DFT results

* tetragonal Ni12P5: r2SCAN meta-GGA magnetic moment 0.00 μB/atom
* pyrite-type magnesium fluoride: HSE06 hybrid DFT atomic volume 10.1 A^3/atom; vs expt.: MgF2 (P42/mnm): volume 10.88 Å³/atom (diffraction)
* orthorhombic Ir2Te3 (Pbcn, no. 60): r2SCAN meta-GGA bulk modulus B_0 132 GPa
* orthorhombic AsPS4 (C2221, no. 20): HSE06+D3 atomic volume 23.8 A^3/atom
* orthorhombic sodium tin trichloride (Pna21, no. 33): r2SCAN meta-GGA high-frequency dielectric constant ε_∞ 3.63
* orthorhombic PbGeS2 (Pmc21, no. 26): r2SCAN meta-GGA high-frequency dielectric constant ε_∞ 11.59
* Si2AsH (Pnma): r2SCAN+D4 conduction-band effective mass 0.60 mₑ
* rhombohedral Al3LuO6 (R3, no. 146): r2SCAN with independent particles and HSE06's gap Abbe number (ν_d) 70.3
* hexagonal IrSr2SiC6 (P-6m2, no. 187): DFT (PBEsol) atomic volume 14.5 A^3/atom
* hexagonal barium titanium sulfide (P63/mmc, no. 194): r2SCAN+rVV10 magnetic moment 0.00 μB/atom
* CuC4N3 (Ima2): HSE06 hybrid DFT theoretical direct band gap 4.09 eV
* trigonal In3Se3Cl (P3m1, no. 156): HSE06+D3 formation enthalpy -0.68 eV per atom